Computed values

## CePd2Ge2 (I4/mmm), at 8 GPa
PBEsol results
calculated E_gap: 0.00 eV

## TaSbO5 (Cmmm), at 20 GPa
HSE06 results
calculated E_gap: 2.64 eV

## indium orthophosphate (Pnma)
PBE0@PBE results
calculated E_gap: 5.61 eV
experiment: InPO4 (orthorhombic, Cmcm): band gap 4.5 eV

## Sc₂BiO₄I (P4/mmm)
HSE06 results
calculated E_gap: 3.35 eV

## ordered Ga₀.₈₇₅Al₀.₁₂₅As (Pm)
PBEsol results
calculated E_gap: 0.56 eV

## ordered Si₀.₅Ge₂.₅N₄ (Pm), (010) plane strained biaxially by +1.5%, remaining dimensions unchanged
LDA results
calculated E_gap: 2.28 eV

## rock-salt SnTe (Fm-3m), -2% biaxial strain in the (110) plane
PBEsol results
calculated E_gap: 0.00 eV
experiment: unstrained SnTe (NaCl type, Fm-3m): band gap 0.18 eV (at L)

## W3MoO12 (Pmm2), -2.4% uniaxial strain along [010]
PBE results
calculated E_gap: 0.35 eV

## IrPtGeSi (Pm), +1% biaxial strain parallel to (010)
PBEsol results
calculated E_gap: 0.00 eV

## ordered PbHf₀.₅Ti₀.₅O₃ (Amm2)
PBEsol results
calculated E_gap: 2.68 eV

## Sc3InN4 (C2/m)
PBE0 results
calculated E_gap: 2.57 eV

## GdLaRu₄Si₄ (Cmmm), +1% biaxial strain parallel to (010)
PBE results
calculated E_gap: 0.00 eV

## ordered CdSe₀.₂₅S₀.₂₅Te₀.₅ (Pm), +1.2% biaxial strain parallel to (001)
LAK results
calculated E_gap: 0.65 eV

## CrFeCoSi (F4̄3m)
r2SCAN results
remark: doubtful
calculated E_gap: 0.00 eV

## ordered YGa₀.₅Al₀.₅O₃ (P6̄m2)
GW (G0W0@PBEsol) results
calculated E_gap: 4.88 eV

## ZrVSe4 (P4/mmm)
PBEsol results
calculated E_gap: 0.00 eV

## ordered Sr₀.₅Ba₀.₅F₂ (P4/mmm)
HSE06@PBE results
calculated E_gap: 8.45 eV

## BiSb₃Te₆, two-dimensional crystal
HSE06@PBE results
remark: doubtful: the k-points may have missed a band edge, or a crossing of bands
calculated E_gap: 1.11 eV

## LiIn₇ (P6̄m2)
r2SCAN results
calculated E_gap: 0.00 eV

## LaY₃O₆ (R3), +2.4% biaxial strain parallel to (0001)
HSE06@PBE results
calculated E_gap: 5.65 eV

## Pd₆TlBBi (P6̄)
LAK results
calculated E_gap: 0.00 eV

## yttrium monoaluminate (Imma), uniaxial strain ε = +1.5% along [001]
GW (G0W0@PBE) results
calculated E_gap: 6.23 eV

## TiSiN₂O (Cc)
B3LYP results
calculated E_gap: 4.12 eV

## ordered In₀.₇₅Al₀.₂₅P (P4̄3m), +1.2% biaxial strain parallel to (001)
PBE results
calculated E_gap: 0.87 eV
experiment: In0.75Al0.25P (alloy, P63mc): band gap 2.05 eV (nanostructure, 300 K, cathodoluminescence)